Formula  Space group  Functional  Cell volume per atom [Å3/atom]  measured
DyKGe₂O₆  C2/c  r2SCAN  14.4  -
Sr2CaWO6  Pmmn  r2SCAN  14.2  Sr2CaWO6 (P21/c): volume 13.84 Å³/atom (293 K, diffraction)
AmNa₂IO₆  R3̄  r2SCAN  13.3  -
CoYNaCl₆  P3̄1c  r2SCAN+U+rVV10  24.5  -
TlCu2MnS4  I-42m  r2SCAN  20.5  -
Rh₅Ti₄Ca  P4/mmm  r2SCAN  15.9  -
Pd₃Ge  Pm3̄m  r2SCAN  14.8  -
ZnBaSiO₄  Cm  r2SCAN  15.7  -
Al₆Ru₅Fe  Immm  r2SCAN  13.3  -
AgCa  Cmcm  r2SCAN  26.8  volume 27.22 Å³/atom (diffraction)
Sn₄Ca₃Sr₂  P2₁/c  r2SCAN  32.8  -
Sn₂Cd₂Sb₃As  C2  r2SCAN+rVV10  32.7  -